DFT results

When Cr2OTeI2 (Pmmn) (1 GPa) is calculated with HSE12, the calculated energy band gap is 0.00 eV.
We ran DFT (LDA) on MgHg2Zn2S5 (C2221) and found that its hole conductivity effective mass (directional harmonic mean) is 0.326 mₑ.
We ran MACE-MPA-0 (machine-learned potential) on Mo2RuCo (P4/mmm) and found that its ΔEf is 0.05 eV per atom.
We ran DFT-PBEsol on MgCd4S3Se2 (C2/m) and found that its D(E) averaged from about 0.2 eV below to about 0.2 eV above EF is 0.048 states/eV per atom.
When Sc3CoPt2 (P4/mmm) (8 GPa) is calculated with DFT-PBEsol, the volumetric strain is -4.947 %.
We ran LAK on Cs5AuO2Se (P4/mmm) and found that its V/N is 38.7 Å³ per atom.
When AgH4C2N3O2 (P21/c) is calculated with evGW0@r2SCAN, the calculated smallest direct gap is 4.898 eV.
When HfO3 (Cmcm) (+1% biaxial strain in the (010) plane) is calculated with HSE06+D3(BJ), the calculated smallest direct gap is 5.526 eV and the median optical transition energy is 11.88 eV.
We ran DFT-PBEsol on Pt2Ni3Si4 (P3m1) and found that its ΔEf is -0.41 eV per atom.
When Mg2Mn3S2Te3 (R3m) is calculated with hybrid DFT (HSE06), the net magnetization is 1.50 μB per atom.
We ran DFT-PBEsol on CuNi (Pmma) (at the lattice parameters of CuPt) and found that its average distance from each atom to its closest neighbor is 2.578 Å and its average of the 12 shortest interatomic distances from the Ni site is 2.655 Å.
When Mn2Ir2Co2GaSi (P-4m2) (ε_biax = +1.5% in the (001) plane, all other strains zero) is calculated with hybrid DFT (HSE06), the net magnetization is 1.27 μB per atom.
When CrPt3 (P63/mmc) is calculated with v2-sregTM, the calculated energy band gap is 0.00 eV.
When Na3PS4 (Pmn21) is calculated with M06, the calculated energy band gap is 4.48 eV. Experimentally, Na3PS4 (P-421c) has a band gap of 4.05 eV (powder, UV-vis diffuse reflectance).
When MgIn2AlSn2 (Ibam) is calculated with hybrid DFT (HSE06) (remark: doubtful), the D(E) averaged from about 0.4 eV below to about 0.4 eV above EF is 0.279 states/eV per atom.
We ran DFT (LDA) on Cu2AuGaSe4 (I-42m) (remark: doubtful: the average over energy may be far from the value at the Fermi level itself, and can even change the other way) and found that its D(E) averaged from about 0.2 eV below to about 0.2 eV above EF is 0.619 states/eV per atom.
We ran DFT (r2SCAN) on InGaB2N4 (P3m1) and found that its effective mass of electrons is 0.35 mₑ.
We ran DFT (r2SCAN) on TiCu2Al (P4/mmm) and found that its elastic stiffness constant C13 is 117.0 GPa, its elastic stiffness constant C33 is 179.6 GPa, its elastic stiffness constant C44 is 111.5 GPa, its largest local spin magnetic moment μ_spin is 0.746 Bohr magnetons, its νH is 0.276 and its speed of sound (longitudinal, polycrystalline) is 6.196 km/s.
We ran PBEsol+DMFT on Hf4RuAlC2 (P-6m2) and found that its calculated energy band gap is 0.00 eV.
When Ni2FeAl (Fm-3m) is calculated with WC, the calculated energy band gap is 0.00 eV.
We ran OFR2 on MgMnRu4Ga2 (P4/mmm) (P4/mmm configuration, 33% heteroatomic pairs) and found that its net magnetization is 0.25 μB per atom.
When Rb4ZnCdGeSn (Cm) (Cm configuration, 67% heteroatomic pairs) is calculated with PET-OMat-S (machine-learned potential), the V/N is 39.9 Å³ per atom.
We ran DFT (r2SCAN) on ZrV2CrC4 (R3m) and found that its V/N is 9.9 Å³ per atom.
When SiI3F (Pnma) (4.5 GPa) is calculated with r2SCAN+rVV10 (remark: doubtful), the hole conductivity effective mass (directional harmonic mean) is 0.826 mₑ.